crystal; space group; case; expt.; method; remark; result
BInP2; P-4m2, #115; under biaxial strain of +3% in the (001) plane, other dimensions fixed; -; HSE06 hybrid DFT; -; theoretical band gap 1.1 eV
Cr2N5Ti3; C2/m, #12; (010)-plane biaxial strain: +0.8%; -; DFT (PBEsol); -; net magnetic moment μ 0.4 Bohr magnetons per atom
AlC2CdZr4; P-6m2, #187; (0001)-plane biaxial strain: +1.5%; -; DFT (PBE); -; "density of states N(E) averaged over approximately E_F ± 0.2 eV 0.600 states/eV per atom; total energy per atom referenced to zero strain 6.239 meV/atom; mean biaxial stress (tension positive) 3.993 GPa"
LiNa2SbI6; P4/m; -; -; PET-MAD-S 1.6 (machine-learned potential); -; ΔH_f -1.0 eV atom⁻¹
AgMo; P4/nmm, #129; using the ZrAg cell parameters; -; DFT (PBE); -; "average nearest-neighbor distance ⟨d_NN⟩ 2.824 Å; mean bond length between the Mo site and its 14 nearest neighbours 3.136 Å"
CrB; Cmcm; -; -; r2SCAN meta-GGA; -; maximum distance from B to its first-shell neighbors 1.770 Å
ordered Hf0.5Zr0.5S2; P-4m2, #115; -; -; DFT (PBE); -; lowest ω_opt(Γ) (< 0 if imaginary) -69.67 1/cm
AuIrSn2Zr2; R3m, #160; -; -; DFT (PBEsol); -; atomic volume 22 A^3/atom
MoS8Ta2W; Cm, #8; strained +3% in shear between [010] and [100]; -; PBE+D3(BJ); -; "average nearest-neighbor distance ⟨d_NN⟩ 2.419 Å; min. W–1NN distance 2.416 Å; maximum distance from W to its first-shell neighbors 2.424 Å"
wurtzite indium antimonide; -; optimized starting from the Cmc2_1 phase; InSb (F-43m): volume = 34.12 Å³/atom (diffraction); PET-MAD-S 1.6 (machine-learned potential); -; atomic volume 35 A^3/atom
Ca2HgI2MgN2; Cmm2, #35; -; -; PET-OMat-S (machine-learned potential); without LO-TO splitting; ω_max(Γ) 529 1/cm
CdMnSe2; Cm, #8; +1.5% strain applied along the [001] axis; -; DFT (PBEsol); -; net magnetic moment μ 0.0 Bohr magnetons per atom